## clausthalite (lead selenide)
r2SCAN-L results
lattice constant a: 6.195 Å
observed: a = 6.12 Å (rock-salt, 300 K)

## GaNb4S8 in F-43m, #216
vdW-DF3-opt2 results
lattice constant a: 9.980 Å
observed: a = 9.985 Å (293 K, diffraction)